| compound | space group | case | theory | remark | cell volume per atom [Å³ per atom] | observed |
|---|---|---|---|---|---|---|
| CsPbBrCl2 | P4/mmm | -1% biaxial strain in the (100) plane | DFT (LDA) | - | 34.7 | - |
| hexagonal Br3La | P63/m | - | PBE+D3(BJ) | - | 30.6 | volume 30.98 Å³/atom (diffraction) |
| orthorhombic Ag5NiSn2 intermetallic | Pmm2 | - | DFT (LDA) | - | 16.6 | - |
| Janus SSeSn | P3m1 | - | PBE+D3(BJ) | - | 24.0 | - |
| AuCu5Sn6 | P-3m1 | +1.5% biaxial strain in the (10-10) plane | DFT (PBEsol) | - | 19.2 | - |
| tetragonal cadmium tin oxide CdSnO2 | P4mm | P = 2 GPa | SevenNet-l3i5+D3(BJ) (machine-learned potential) | - | 15.1 | - |
| cubic YCd3 intermetallic | Fm-3m | - | r2SCAN+rVV10 | - | 22.3 | volume 25.45 Å³/atom (diffraction) |
| orthorhombic platinum nickel silicide PtNiSi2 | Pmn21 | - | PET-OMAD-S (machine-learned potential) | - | 13.4 | - |
| trigonal SeSn3Te2 | P-3m1 | - | PET-OMAD-S (machine-learned potential) | - | 29.3 | - |
| LaYTa2O8 | C2 | -0.75% biaxial strain in the (001) plane | DFT (PBE) | - | 13.2 | - |
| orthorhombic tin sulfide SnS | Pnma | +3% isotropic strain within the (100) plane | DFT (PBEsol) | - | 24.3 | unstrained SnS (Pnma): volume 24.31 Å³/atom (diffraction) |
| hexagonal IrAl5Cu intermetallic | P-6m2 | - | DFT (PBE) | - | 15.2 | - |
| hexagonal CoAg intermetallic | P-6m2 | - | DFT (LDA) | - | 13.3 | - |
| hexagonal GdCo2Ga9 intermetallic | P6/mmm | - | PBE+U | - | 17.2 | - |
| In7Ga | Cmmm | +1.5% uniaxial strain along [100] | PET-OMat-S (machine-learned potential) | - | 26.3 | - |
| orthorhombic NbPS10Ta2 | Pmm2 | P = 1 GPa | DFT (PBEsol) | doubtful: the cell's symmetry or starting geometry may have kept it from a lower structure | 21.2 | - |